Calculated properties

1. Ca₂Lu₂O₅ in No. 160: DFT-r2SCAN E_f -3.41 eV per atom
2. AgCr₂Te₄ in No. 227: DFT-PBE theoretical density 6.31 g/cm3, energy relative to competing phases -28 meV atom⁻¹, E_coh 3.11 eV per atom, Fermi-level density of states 0.42 per eV per atom
3. MnV₂O₆ in No. 139: DFT-r2SCAN magnetic moment per atom 0.00 Bohr magnetons per atom
4. W₃NiB₃ in No. 63: DFT-r2SCAN magnetic moment per atom 0.00 Bohr magnetons per atom
5. Fe6CoRh in I4/mmm: DFT-r2SCAN E_f -0.13 eV per atom
6. TiMoC₂ in No. 166: DFT-r2SCAN magnetic moment per atom 0.00 Bohr magnetons per atom
7. KMg2NiH8 in P-3m1: DFT-PBE magnetic moment per atom 0.00 Bohr magnetons per atom
8. NaAgF₄ in No. 12: DFT-r2SCAN theoretical density 3.94 g/cm3, energy relative to competing phases 26 meV atom⁻¹, E_coh 3.11 eV per atom; vs experimental value: NaAgF4 (KBrF4 type, I4/mcm): density 4.23 g/cm³ (powder, X-ray density)
9. KCu₄S₄ in No. 65: r2SCAN+rVV10 magnetic moment per atom 0.00 Bohr magnetons per atom
10. Ti₂Ta₂AlC₃ MAX phase: DFT-r2SCAN cell volume per atom 12.5 Å3/atom
11. CuFeO(PO₄) in No. 15: r2SCANh cell volume per atom 10.7 Å3/atom; vs experimental value: CuFeO(PO4) (Pnma): volume 10.77 Å³/atom (diffraction)
12. NaSn₂Cl₅ in No. 140: r2SCAN+rVV10 theoretical density 3.57 g/cm3, E_coh 3.23 eV per atom
13. MgPdAl₂ in No. 63: DFT-r2SCAN theoretical density 4.48 g/cm3, energy relative to competing phases 6 meV atom⁻¹, E_coh 3.79 eV per atom, Fermi-level density of states 0.28 per eV per atom
14. tetragonal AgO: DFT-PBE theoretical density 7.27 g/cm3, energy relative to competing phases 36 meV atom⁻¹, E_coh 2.89 eV per atom; vs experimental value: AgO (P21/c): density 7.483 g/cm³ (298 K)
15. Rb₄F₇ in No. 197: DFT-r2SCAN rigidity modulus 5 GPa, Young's modulus 15 GPa
16. Ba3OsN3 in P63/m: DFT-r2SCAN cell volume per atom 23.2 Å3/atom
17. Fe₂(PO₄)F₃ in No. 4: DFT-PBE calculated minimum vertical gap between the valence and conduction bands 1.16 eV
18. Y₂Ti₂O₅S₂ in No. 139: DFT-r2SCAN theoretical density 4.25 g/cm3, energy relative to competing phases -35 meV atom⁻¹, E_coh 6.62 eV per atom
19. CsMn2SbS in Cmcm: r2SCAN+rVV10 maximum magnetic moment on an individual atom 3.99 μ_B, volume magnetization μ0M 0.00 T, E(lowest non-FM order) − E(FM) -389.1 meV per magnetic atom
20. Sr₂HfTiO₆ in No. 14: DFT-r2SCAN theoretical density 6.47 g/cm3, energy relative to competing phases 13 meV atom⁻¹
21. Li₂TiSe₃ in No. 12: DFT-r2SCAN bulk elastic modulus 44 GPa
22. CaCdSn in No. 62: r2SCAN+rVV10 theoretical density 5.73 g/cm3, energy relative to competing phases 27 meV atom⁻¹, E_coh 2.92 eV per atom, Fermi-level density of states 0.17 per eV per atom
23. MnPd3O8 in R-3m: DFT-r2SCAN calculated VBM–CBM gap 1.81 eV
24. AsF in P21/m: r2SCAN+rVV10 magnetic moment per atom 0.00 Bohr magnetons per atom
25. NaAgCu₂O₄ in No. 12: r2SCAN+rVV10 rigidity modulus 28 GPa, Young's modulus 74 GPa
26. Nd₅Sb₃ in No. 193: DFT-PBE cell volume per atom 30.8 Å3/atom
27. Cs3SnF5 in Cm: DFT-r2SCAN cell volume per atom 24.3 Å3/atom
28. LiAl(PO₄)F in No. 2: DFT-HSE06 calculated minimum vertical gap between the valence and conduction bands 8.21 eV
29. Gd₄Ag₁₅In₅ in No. 156: DFT-r2SCAN calculated VBM–CBM gap 0.00 eV
30. Hg3Te2S in Imm2: HSEsol theoretical density 7.99 g/cm3, energy relative to competing phases 19 meV atom⁻¹
31. Cs3AsCl6 in R-3c: DFT-r2SCAN cell volume per atom 38.2 Å3/atom
32. RbCeS₂ in No. 166: DFT-r2SCAN rigidity modulus 23.9 GPa, Young's modulus 60 GPa